{"formula": "SiS2", "sg": "P63mc", "xc": "vdW-DF-cx", "V/N [Å3/atom]": 18.1, "expt.": "SiS2 (I-42d): volume 21.34 Å³/atom (diffraction)"}
{"formula": "Ba2GeTe2Se2", "sg": "P21/m", "xc": "r2SCANh", "V/N [Å3/atom]": 34.7, "expt.": "volume 33.13 Å³/atom (diffraction)"}
{"formula": "Y6Ir5", "sg": "Immm", "xc": "r2SCAN", "V/N [Å3/atom]": 21.5}
{"formula": "Y5Si2Sb2", "sg": "Cmce", "xc": "r2SCAN", "V/N [Å3/atom]": 26.1}
{"formula": "HoCoGa3Ge", "sg": "I4mm", "xc": "PBEsol", "V/N [Å3/atom]": 16.7}
{"formula": "TiNi3Al2", "sg": "P-3m1", "xc": "PBEsol", "V/N [Å3/atom]": 12.2}
{"formula": "LaYTi2O6", "sg": "Pmc21", "xc": "r2SCAN+U", "V/N [Å3/atom]": 12.2}
{"formula": "Sr3Pt2Ga", "sg": "Pnma", "xc": "r2SCAN", "V/N [Å3/atom]": 28.5}
{"formula": "La2Ni5B4", "sg": "C2/m", "xc": "r2SCAN", "V/N [Å3/atom]": 12.6, "expt.": "volume 12.73 Å³/atom (diffraction)"}
{"formula": "rutile TiO2", "sg": "P42/mnm", "case": "no spin", "xc": "r2SCAN+rVV10", "V/N [Å3/atom]": 10.3, "expt.": "TiO2 (P42/mnm): volume 10.41 Å³/atom (diffraction)"}
{"formula": "MnPd3", "sg": "P4/mmm", "xc": "r2SCAN", "V/N [Å3/atom]": 14.8, "expt.": "MnPd3 (I4/mmm): volume 14.83 Å³/atom (diffraction)"}
{"formula": "RbCaAs", "sg": "P4/nmm", "xc": "r2SCAN+rVV10", "V/N [Å3/atom]": 34.4}
{"formula": "orthorhombic perovskite NaFeF3", "xc": "r2SCAN+U", "V/N [Å3/atom]": 12.1, "expt.": "NaFeF3 (Cmcm): volume 11.95 Å³/atom (300 K, diffraction)"}
{"formula": "Ag2SnTeS2", "sg": "Imm2", "xc": "r2SCAN+rVV10", "V/N [Å3/atom]": 26.7}
{"formula": "La7CrNb24O72", "sg": "P1", "xc": "r2SCAN", "V/N [Å3/atom]": 14.0}
{"formula": "La2ZnO4", "sg": "Pnma", "xc": "r2SCAN+rVV10", "V/N [Å3/atom]": 17.0}